cubic HfPdPb intermetallic [#216]; r2SCAN0; computed direct gap E$_g$,dir: 2.548 eV
Cs2Cd2SPo2 [C2/m], +3% uniaxial strain along [001]; B1WC; computed direct gap E$_g$,dir: 1.765 eV
powellite (calcium molybdate), -1% biaxial strain parallel to (001); RS-DDH; computed direct gap E$_g$,dir: 5.783 eV; vs observed: unstrained CaMoO4 (tetragonal scheelite, I41/a): band gap 4.5 eV (single crystal, optical absorption)
MgBr2 [R-3m], on the lattice of MgCl2; rev-vdW-DF2; computed direct gap E$_g$,dir: 4.685 eV; vs observed: unstrained MgBr2 (P-3m1): band gap 8.2 eV